Q: What does PBE+D3(BJ) give for the niobium tungsten molybdenum sulfide NbWMo₂S₈ [P3m1, #156]?
A: The unit-cell parameter a is 3.187 Å and the length of lattice vector c is 24.01 Å.

Experimentally, O3V2 (R-3c) has a = 4.954 Å (corundum, X-ray diffraction) and a density of 4.87 g/cm³ (293 K).
Task: estimate the PBEsol result for corundum O₃V₂.
Answer: unit-cell parameter a 4.775 Å, length of lattice vector c 14.23 Å, crystallographic density Dx 5.315 g/cm^3, ⟨dNN⟩ 1.947 Å and closest atom–atom distance 1.947 Å

Q: What does PBE+D3(BJ) give for a Te-on-S substitution (Te_S) (next to 3 Mo) in molybdenum vanadium sulfide MoVS₄ [P-6m2, #187] (1 out of 16)?
A: The unit-cell parameter a is 3.164 Å, the length of lattice vector c is 11.98 Å, the average nearest-neighbor distance at the 3-coordinate dopant site is 2.699 Å and the ΔV_atom/V_atom is 2.724 %.

Q: What does PBE give for an In-on-Zn substitution (InZn) in sphalerite TeZn (1 out of 16)?
A: The unit-cell parameter a is 6.234 Å, the average nearest-neighbor distance at the 4-coordinate dopant site is 2.944 Å and the ΔV_atom/V_atom is 2.670 %.

Q: What does PBEsol give for Se [C2, #5]?
A: The unit-cell parameter a is 12.46 Å, the b lattice parameter is 12.31 Å and the length of lattice vector c is 8.760 Å.

Q: What does r2SCAN give for a Ga-on-Zn substitution (GaZn) (site 2 of 2) in magnesium zinc oxide MgZn₂O₃ [R3, #146] (1 out of 8)?
A: The unit-cell parameter a is 5.652 Å, the length of lattice vector c is 15.60 Å, the average nearest-neighbor distance at the 4-coordinate dopant site is 1.894 Å and the ΔV_atom/V_atom is 1.224 %.

Q: What does PBE give for ordered Ba₀.₅Sr₀.₅HfO₃ [P4/mmm, #123]?
A: The unit-cell parameter a is 4.166 Å, the length of lattice vector c is 8.330 Å, the crystallographic density Dx is 7.787 g/cm^3, the ⟨dNN⟩ is 2.247 Å and the mean interatomic distance between strontium and its 12 nearest neighbouring atoms is 2.922 Å.

Task: estimate the PBEsol result for Sb substituting for Ge in WGeSi [I4mm] (11.1% Sb).
Answer: unit-cell parameter a 3.273 Å, length of lattice vector c 8.092 Å, average nearest-neighbor distance at the 10-coordinate dopant site 2.732 Å and ΔV_atom/V_atom 1.954 %